Calculated properties

Calculations on the (010) surface plane of CuGaSSe (Cc) (thickness t = 3.8 Å) with DFT-PBE yield an ionization potential of 5.6 eV.
With DFT (LDA), we obtain for a two-dimensional (2D) nanosheet of CaH2O2 (P-3m1) (1L) an ionization potential of 5.2 eV.
Calculations on the (110) surface of zinc-blende GaP (F-43m) (11.7 Å film) with WC yield an ionization potential of 5.3 eV. Experimentally, the (110) surface of GaP (F-43m) has an ionisation energy of 5.98 eV (single crystal, (110) face, 1x1 surface).
Calculations on the (001) surface plane of chlorargyrite (AgCl) (thickness t = 5.4 Å) with r2SCAN+rVV10 yield an ionization potential of 6.0 eV. In experiments on AgCl (Fm-3m), the ionisation energy is 7.55 eV (UPS).
Calculations on the (100) surface plane of TaVO5 (Pmn21) (thickness t = 3.8 Å) with DFT-PBEsol yield an ionization potential of 7.1 eV.
With DFT-PBEsol, we obtain for the (100) surface plane of LiGaS2 (Pna21) (thickness t = 13.1 Å) an ionization potential of 6.1 eV.
With DFT (LDA), we obtain for a two-dimensional (2D) nanosheet of orthorhombic PdS2 (Pbca) (2-layer stack) an ionization potential of 5.4 eV.
Calculations on the (100) surface of SiGe (I-4m2) (7.9 Å film, hydrogen-capped) with DFT-PBEsol yield an ionization potential of 4.5 eV.
With DFT (LDA), we obtain for a sheet of BaSnPCl (R3m) (1 layer) (remark: doubtful) an ionization potential of 5.1 eV.
Calculations on the (100) surface plane of Ga6P3Sb2As (C2) (thickness t = 6.1 Å) with DFT (r2SCAN) yield an ionization potential of 5.4 eV.
With DFT-PBEsol, we obtain for the (10-10) surface plane of Al5GaN6 (P31m) (thickness t = 4.7 Å) an ionization potential of 5.5 eV.
Calculations on the (11-20) surface plane of GeSi2 (P3m1) (slab thickness 3.9 Å, H-passivated) with DFT-PBE yield an ionization potential of 5.0 eV.
Calculations on the (001) surface plane of Al2Ge2O7 (C2/c) (thickness t = 4.6 Å) with PBE0@PBE yield an ionization potential of 8.4 eV.
Calculations on the (111) surface plane of cubic Ag2O (thickness t = 13.6 Å) with DFT-PBEsol yield an ionization potential of 4.9 eV.
Calculations on the (100) surface plane of HfO2 (P42/nmc) (thickness t = 3.6 Å) with AM05 yield an ionization potential of 6.0 eV.
With RPBE, we obtain for the (100) surface plane of Sr2MgB2O6 (C2/m) (thickness t = 11.8 Å) an ionization potential of 3.9 eV.
Calculations on the (010) surface plane of HfSnO4 (P21/m) (thickness t = 3.5 Å) with RPBE yield an ionization potential of 7.5 eV.
With DFT-PBEsol, we obtain for the (10-10) surface of wurtzite ZnO (P63mc) (5.6 Å film) an ionization potential of 5.9 eV. Measurements on it find an ionisation energy of 7.82 eV ((10-10) face).
Calculations on the (110) surface plane of chalcopyrite-type LiPN2 (thickness t = 9.7 Å) with HSE06@PBE yield an ionization potential of 7.0 eV.
Calculations on a two-dimensional (2D) nanosheet of Bi2InSbS6 (Cm) (2-layer stack) with HSE06@PBE (remark: doubtful) yield an ionization potential of 6.6 eV.
With hybrid DFT (HSE06), we obtain for the (11-20) surface plane of CdHg2Se3 (P3m1) (thickness t = 8.7 Å) an ionization potential of 5.9 eV.
Calculations on a sheet of 2H-SnS2 (P-3m1) (5 layers) with HSE06@PBE yield an ionization potential of 7.2 eV. In experiments on SnS2 (P-3m1), the ionisation energy is 6.44 eV (single crystal, 300 K, slight surface contamination, possible band bending, XPS).
Calculations on the (010) surface plane of ordered Sb2Te2.5Se0.5 (Cm) (thickness t = 8.5 Å) with DFT (r2SCAN) yield an ionization potential of 5.0 eV.
Calculations on the (100) surface plane of MgHfTiO5 (C2/m) (thickness t = 10.0 Å) with DFT-PBE yield an ionization potential of 7.4 eV.